forsterite (Mg2SiO4) (Pnma): theory against experiment

### Volume
| source | value | notes |
|---|---|---|
| PBE0 | 10.34 Å³/atom | calculated |
| HSE06+D3 | 10.03 Å³/atom | calculated |
| DFT (r2SCAN) | 10.33 Å³/atom | calculated |
| DFT (PBE) | 10.7 Å³/atom | calculated |
| optB86b-vdW | 10.48 Å³/atom | calculated |
| PET-MAD-S 1.6 (machine-learned potential) | 10.33 Å³/atom | calculated |
| DFT (PBEsol) | 10.39 Å³/atom | calculated |
| HSEsol | 10.14 Å³/atom | calculated |
| r²SCANh | 10.25 Å³/atom | calculated |
| r²SCAN+D3 | 10.19 Å³/atom | calculated |
| PET-OMat-S+D3(BJ) (machine-learned potential) | 10.39 Å³/atom | calculated |
| DFT-LDA | 10 Å³/atom | calculated |
| SevenNet-0 (machine-learned potential) | 10.71 Å³/atom | calculated |
| hybrid DFT (HSE06) | 10.35 Å³/atom | calculated |
| expt. | 10.34 Å³/atom | 296 K, diffraction |
| expt. | 10.36 Å³/atom | 295 K, diffraction |
| expt. | 10.34 Å³/atom | diffraction |
| expt. | 10.34 Å³/atom | diffraction |

### Grüneisen parameter at 300 K
| source | value | notes |
|---|---|---|
| r²SCAN, quasi-harmonic to first order | 1.26 | calculated |
| DFT (r2SCAN) | 1.3 | calculated |
| expt. | 1.253 | olivine, 298 K, thermodynamic, from Hill average bulk modulus |
| expt. | 1.2 | forsterite, 300 K, approximate, principal values along a, b and c |
| expt. | 1.16 | thermodynamic gamma |

### Bulk modulus
| source | value | notes |
|---|---|---|
| vdW-DF2 | 116 GPa | calculated |
| BLYP | 113 GPa | calculated |
| PBE+D3 | 126 GPa | calculated |
| DFT (PBEsol) | 125 GPa | calculated |
| DFT-LDA | 137 GPa | calculated |
| hybrid DFT (HSE06) | 130 GPa | calculated |
| vdW-DF3-opt2 | 124 GPa | calculated |
| optB86b-vdW | 124 GPa | calculated |
| DFT (r2SCAN) | 132 GPa | calculated |
| vdW-DF-cx | 121 GPa | calculated |
| rev-vdW-DF2 | 123 GPa | calculated |
| PBE0 | 130 GPa | calculated |
| RPBE | 109 GPa | calculated |
| DFT (PBE) | 118 GPa | calculated |
| expt. | 128 GPa | olivine, ambient-pressure elasticity measurements |
| expt. | 129 GPa | olivine, single crystal, Brillouin scattering |
| expt. | 130 GPa | forsterite |